{"compound": "LaAlTa2O8", "space_group": "C2", "method": "MACE-MPA-0 (machine-learned potential)", "ΔHf [eV atom⁻¹]": -3.12}
{"compound": "S", "space_group": "No. 221", "method": "revPBE+D3(BJ)", "bulk modulus B [GPa]": 97, "observed": "S (Fddd): bulk modulus 7.61 GPa (298 K)"}
{"compound": "Zr2GeO6", "space_group": "No. 164", "method": "PBE", "mean atomic volume [Å^3/atom]": 10.5}
{"compound": "KHF2", "space_group": "No. 140", "system": "(110)-plane biaxial strain: +2.4%", "method": "HSE06@PBE", "calculated smallest direct gap [eV]": 9.538}
{"compound": "trippkeite CuAs2O4", "method": "PBEsol", "net spin moment [μ_B/atom]": 0.14, "observed": "net moment 0.15 μB/atom (at 1.85 K, by SQUID magnetometry, on randomly oriented crystals)"}
{"compound": "TaNb2C3", "space_group": "Amm2", "method": "PET-OMat-S (machine-learned potential)", "ΔHf [eV atom⁻¹]": -0.17}
{"compound": "ZrMoN2", "space_group": "R-3m", "system": "-1.5% biaxial strain in the (0001) plane", "method": "PBEsol", "lattice strain perpendicular to the (0001) planes [%]": 1.879}
{"compound": "CuSnO2", "space_group": "No. 99", "method": "PBEsol+D3(BJ)", "density of states N(E) averaged over approximately EF ± 0.2 eV [states/eV per atom]": 0.423, "average vF [10⁵ m/s]": 3.317}